Computed values

| Crystal | Symmetry | lab value | Functional | Result |
|---|---|---|---|---|
| Cs₂PbBr₃Cl | Immm, no. 71 | - | r2SCAN+rVV10 shifted to the HSE06 gap | real part of the refractive index for E ∥ a at 589 nm 1.91; n (E ∥ b, λ = 589 nm) 2.05; refractive index at 589 nm for light polarized along c 1.91 |
| CuMn₂Br₅ (copper manganese bromide) | Cm, no. 8 | - | r2SCAN+U+rVV10 shifted to the HSE06 gap | RI at 589 nm (vibration direction 7° from a) 1.81; n(589 nm) nearly ⊥ ab 1.89; n (E ∥ b, λ = 589 nm) 1.91 |
| K₃NaNp₂Te₆ (potassium sodium neptunium telluride) | C2/m, no. 12 | - | r2SCAN+rVV10 shifted to the HSE06 gap | n(589 nm) nearly ⊥ ab 2.64; RI at 589 nm (vibration direction 44° from a) 3.24; n(589 nm) at 44° from the b axis 3.30 |
| AmCl₄ (americium chloride) | P1̄, no. 2 | - | r2SCAN+rVV10 shifted to the HSE06 gap | n(589 nm) at 6° from the b axis 1.80; n(589 nm) nearly ⊥ ab 1.89; RI at 589 nm (vibration direction 24° from a) 2.20 |
| GeO₂N | Pm, no. 6 | - | r2SCAN+rVV10 shifted to the HSE06 gap | principal index of refraction at λ = 589 nm with vibration direction 16° from c 1.61; n (E ∥ b, λ = 589 nm) 1.64; RI at 589 nm (vibration direction 31° from a) 1.68 |
| lanthanum scandium oxide (LaScO₃) | I4/mcm, no. 140 | LaScO3 (Pnma): refractive index 2.11 (film, ellipsometry at 400 nm) | r2SCAN shifted to the HSE06 gap | n_⊥c (λ = 589 nm) 2.11; refractive index at 589 nm for light polarized along c 2.23 |
| TlCdI3 | Pnma | - | r2SCAN+rVV10 shifted to the HSE06 gap | real part of the refractive index for E ∥ a at 589 nm 2.54; n (E ∥ b, λ = 589 nm) 2.53; refractive index at 589 nm for light polarized along c 2.56 |
| C8H5NO3 | P21/c | - | r2SCAN+rVV10 shifted to the HSE06 gap | RI at 589 nm (vibration direction 40° from a) 1.51; principal index of refraction at λ = 589 nm with vibration direction 33° from c 2.11; n (E ∥ b, λ = 589 nm) 2.16 |
| K₂AgFeF₆ (potassium silver iron fluoride) | R3̄, no. 148 | - | r2SCAN+U shifted to the HSE06 gap | n_⊥c (λ = 589 nm) 1.58; refractive index at 589 nm for light polarized along c 1.57 |
| Na₃Sc(PO₄)₂ | C2/m, no. 12 | - | r2SCAN shifted to the HSE06 gap | principal index of refraction at λ = 589 nm with vibration direction 3° from c 1.62; n (E ∥ b, λ = 589 nm) 1.63; n(589 nm) nearly ⊥ bc 1.64 |
| NaTl2SbCl6 | P21/c | - | r2SCAN+rVV10 shifted to the HSE06 gap | RI at 589 nm (vibration direction 22° from a) 2.11; principal index of refraction at λ = 589 nm with vibration direction 55° from c 2.12; n (E ∥ b, λ = 589 nm) 2.13 |
| SrZnCmRuO₆ | Pc, no. 7 | - | r2SCAN shifted to the HSE06 gap | n(589 nm) nearly ⊥ bc 2.56; principal index of refraction at λ = 589 nm with vibration direction 3° from c 2.61; n (E ∥ b, λ = 589 nm) 2.63 |
| magnetoplumbite-type CA6 | - | refractive index 1.79 (at 589 nm, in the basal plane), refractive index 1.754 (hexagonal, at 589 nm, along c) | r2SCAN shifted to the HSE06 gap | n_⊥c (λ = 589 nm) 1.73; refractive index at 589 nm for light polarized along c 1.72 |
| rhombohedral lanthanum cobalt manganese oxide | - | - | r2SCAN+U shifted to the HSE06 gap | n_⊥c (λ = 589 nm) 2.66; refractive index at 589 nm for light polarized along c 2.61 |
| CuGa2AsS2 | I-4m2 | - | r2SCAN shifted to the HSE06 gap | n_⊥c (λ = 589 nm) 3.01; refractive index at 589 nm for light polarized along c 3.12 |
| Al₃Si₂O₇(OH)₃ | P1̄, no. 2 | - | r2SCAN shifted to the HSE06 gap | RI at 589 nm (vibration direction 42° from a) 1.63; RI at 589 nm (vibration direction 52° from a) 1.65; n(589 nm) at 30° from the b axis 1.66 |
| TlUH2F8 | P-1 | - | r2SCAN+rVV10 shifted to the HSE06 gap | n(589 nm) at 35° from the b axis 1.54; RI at 589 nm (vibration direction 25° from a) 1.57; principal index of refraction at λ = 589 nm with vibration direction 22° from c 1.60 |
| Li₂SrGeSe₄ | I4̄2m, no. 121 | - | r2SCAN shifted to the HSE06 gap | n_⊥c (λ = 589 nm) 2.47; refractive index at 589 nm for light polarized along c 2.42 |
| beta-gallium(II) telluride | - | - | r2SCAN+rVV10 shifted to the HSE06 gap | n_⊥c (λ = 589 nm) 3.39; refractive index at 589 nm for light polarized along c 3.25 |
| Li₂UV₂S₆ (lithium uranium vanadium sulfide) | C2/m, no. 12 | - | r2SCAN shifted to the HSE06 gap | n (E ∥ b, λ = 589 nm) 2.70; n(589 nm) nearly ⊥ ab 2.72; RI at 589 nm (vibration direction 6° from a) 4.42 |
| diboron trisulfide (B₂S₃) | Cc, no. 9 | - | r2SCAN shifted to the HSE06 gap | real part of the refractive index for E ∥ a at 589 nm 2.64; n(589 nm, E ⊥ ab) 2.67; n (E ∥ b, λ = 589 nm) 2.69 |
| K₃Pm₂BiSe₆ (potassium promethium bismuth selenide) | C2/m, no. 12 | - | r2SCAN+rVV10 shifted to the HSE06 gap | n(589 nm, E ⊥ ab) 2.50; n (E ∥ b, λ = 589 nm) 2.76; real part of the refractive index for E ∥ a at 589 nm 2.76 |
| Ba₂Sr₂Y₂Cu₆O₁₃ | Fmm2, no. 42 | - | r2SCAN shifted to the HSE06 gap | real part of the refractive index for E ∥ a at 589 nm 2.63; n (E ∥ b, λ = 589 nm) 3.48; refractive index at 589 nm for light polarized along c 2.33 |
| Rb₂Al₂P₂S₉ | Pmn2₁, no. 31 | - | r2SCAN+rVV10 shifted to the HSE06 gap | real part of the refractive index for E ∥ a at 589 nm 2.07; n (E ∥ b, λ = 589 nm) 2.13; refractive index at 589 nm for light polarized along c 2.13 |